When CsCl-type CoSi (Pm-3m) is calculated with SCAN, the density of states within about 0.2 eV of the Fermi energy is 0.285 states/eV per atom, the Fermi velocity averaged over the Fermi surface is 4.014 10⁵ m/s, the DOS spin polarization near EF is -38.07 % and the maximum site-projected spin moment is 0.926 μB.
When LiFeSi2O6 pyroxene (C2/c) is calculated with PBE+U, the heat of formation is -2.77 eV/atom.
When sphalerite-type cadmium telluride (fixed HgTe cell) is calculated with AM05, the calculated bandgap is 0.66 eV. In the lab, unstrained CdTe (zinc blende, F-43m) shows a band gap of 1.5 eV.
We ran DFT (PBEsol) on Cd3Mg3SSe5 (P3m1) and found that its calculated Eg^dir is 0.990 eV.
We ran DFT (PBE) on intermetallic RuCo (R-3m) (remark: not the ground state) and found that its magnetization M is 0.54 μB/atom.
When intermetallic AuIn4 (Ccce) (under biaxial strain of +1.5% in the (001) plane) is calculated with DFT (PBE), the mean atomic volume is 26.4 Å^3/atom.
We ran DFT (PBE) on cadmium lead telluride (Cd5Pb3Te8) (Cm) and found that its volumetric mass density is 6.293 g/cc, its average nearest-neighbor distance is 2.891 Å, its lattice parameter a is 32.10 Å, its unit-cell edge length b is 4.663 Å, its length of lattice vector c is 7.783 Å and its lattice parameter β (conventional cell) is 92.76 deg.
When cadmium chloride (CdCl2) (R-3m) is calculated with PET-OMAD-S+D3(BJ) (machine-learned potential), the mean atomic volume is 23.4 Å^3/atom. Measurements on it find a volume of 24.94 Å³/atom (diffraction).
We ran r2SCAN meta-GGA on ZnB4In (Pmmm) and found that its mean atomic volume is 10.2 Å^3/atom.
We ran r2SCAN meta-GGA on delta-hafnium nitride and found that its C44 is 126.8 GPa, its Poisson's ratio νH in the Hill approximation is 0.258, its longitudinal sound velocity vl (polycrystalline) is 6.093 km/s, its S-wave velocity of the polycrystalline material is 3.479 km/s and its Debye temperature from elastic wave velocities is 510.4 K. Experiment gives it a C44 of 150 GPa (295 K, neutron scattering), a Poisson's ratio of 0.25 (cubic) and a Debye temperature of 421 K (calorimetric).
We ran DFT (PBE) on YGa5N6 (P3m1) and found that its me* is 0.16 m₀.
When intermetallic ThPd (Pnma) (under biaxial strain of +1.5% in the (001) plane) is calculated with SevenNet-0 (machine-learned potential), the mean atomic volume is 24.8 Å^3/atom. Experiment gives unstrained ThPd (Pnma) a volume of 24.25 Å³/atom (diffraction).
We ran GW (G0W0 from PBE) on magnesium titanate (MgTiO3) (P4mm) (under 10 GPa) and found that its calculated bandgap is 4.09 eV. When MgTiO3 (R-3) at ambient pressure is measured, the band gap is 3.7 eV (298 K).
When copper indium gallium oxide (Cu2InGaO4) (C2/m) is calculated with DFT (PBEsol) (remark: doubtful), the mh* (harmonic average over directions) is 2.841 m₀.
When tungsten molybdenum chromium nitride (WMoCrN3) (R32) is calculated with DFT (PBEsol), the magnetization M is 0.21 μB/atom.
We ran HSE06@PBE on cadmium selenite (CdSeO3) (Pnma) (sheared by +2.25% between the [010] and [100] axes) and found that its calculated bandgap is 4.59 eV.
When barium strontium iridium oxide (BaSrIrO4) (I4mm) (sheared by +4.5% between the [100] and [001] axes) is calculated with DFT (PBEsol), the density of states within about 0.2 eV of the Fermi energy is 0.531 states/eV per atom, the strain energy Es is 4.705 meV atom⁻¹ and the τ_shear is 2.327 GPa.
When SnC7 (Cm) is calculated with GFN1-xTB (tight binding) (remark: doubtful: it relaxed to a cell whose proportions differ from the given one's by over 8%), the mean atomic volume is 9.1 Å^3/atom.
When wurtzite gallium arsenide (P63mc) is calculated with GW (G0W0 from PBE), the calculated bandgap is 0.55 eV. Measurements on GaAs (phase not stated) find a band gap of 1.42 eV (approximate, undoped).
When intermetallic Cu2GaAl2 (P3m1) (under 6 GPa) is calculated with DFT (PBEsol), the lattice parameter a is 4.034 Å, the length of lattice vector c is 4.888 Å, the volumetric mass density is 6.047 g/cc, the average nearest-neighbor distance is 2.409 Å, the shortest Al nearest-neighbour distance is 2.404 Å and the maximum first-shell bond length around aluminum is 2.903 Å.
We ran DFT (PBE) on hafnium titanate (HfTiO4) (Pmn21) and found that its lattice parameter a is 3.118 Å, its unit-cell edge length b is 9.486 Å, its length of lattice vector c is 4.737 Å, its volumetric mass density is 6.882 g/cc, its average nearest-neighbor distance is 2.003 Å and its shortest Hf nearest-neighbour distance is 2.066 Å. Experimentally, HfTiO4 (Pbcn) has a density of 7.21 g/cm³.
When zincblende gallium nitride (F-43m) is calculated with PET-OMAD-S (machine-learned potential) (remark: without LO-TO splitting), the highest-frequency Γ mode without LO–TO splitting is 530 cm^-1. Experimentally, it has a highest zone-centre phonon of 552 cm⁻¹.
When rubidium potassium chromium fluoride (RbKCr2F8) (Pmmn) is calculated with PBE+U, the magnetization M is 0.00 μB/atom.
When Sc3Co2Ge3 (Cmcm) is calculated with r2SCAN meta-GGA, the density of states within about 0.4 eV of the Fermi energy is 0.597 states/eV per atom.
We ran DFT (PBEsol) on PtGe4Se2Te3 (Cm) and found that its volumetric mass density is 7.530 g/cc, its average nearest-neighbor distance is 2.751 Å, its lattice parameter a is 6.947 Å, its unit-cell edge length b is 4.025 Å, its length of lattice vector c is 16.35 Å and its lattice parameter β (conventional cell) is 98.16 deg.
We ran HSE06@PBE on In3GaP4 (Cm) and found that its calculated bandgap is 1.15 eV. When In0.75Ga0.25P (P63mc) is measured, the band gap is 1.6 eV (nanostructure, 10 K, photoluminescence assigned to band-to-band emission).
We ran DFT (PBE) on strontium titanate (SrTiO3) (R3m) (under biaxial strain of +1.5% in the (11-20) plane) (remark: doubtful: the cells may differ in a second way, such as a distortion that only some of them made, so their differences needn't come from the stated change) and found that its lowest optical phonon frequency at Γ (imaginary shown as negative) is 95.86 cm^-1, its mean electronic dielectric constant ε∞ is 5.681 and its orientationally averaged refractive index in the long-wavelength limit is 2.384. When unstrained SrTiO3 (cubic, Pm-3m) is measured, the refractive index is 2.41 (mean index). When unstrained SrTiO3 (perovskite, Pm-3m) is measured, the electronic permittivity is 5.2.
We ran PET-OMat-S (machine-learned potential) on Mn2SeTe (P-6m2) (under biaxial strain of -2.4% in the (0001) plane) and found that its strain energy Es is 4.582 meV atom⁻¹ and its average in-plane stress (σxx + σyy)/2 (tensile > 0) is -1.219 GPa.
We ran DFT (PBEsol) on indium gallium aluminum oxide (In2GaAlO6) (R3) (under biaxial strain of +3% in the (0001) plane) and found that its ε⊥ (normal to the (0001) plane) is -2.316 %.
When Al4Se3S (P3m1) (on the lattice of Ga4Se3S) is calculated with DFT-LDA, the calculated Eg^dir is 1.709 eV.
When BaSrTiPbO6 (Pmm2) (under biaxial strain of +0.8% in the (001) plane) is calculated with TPSS, the me* is 0.49 m₀.
We ran LDA (VWN) on tungsten disulfide (WS2) (Pa-3) (remark: doubtful: it includes the strain energy of another functional's geometry) and found that its relative energy vs. the R3m polymorph is 650.9 meV atom⁻¹.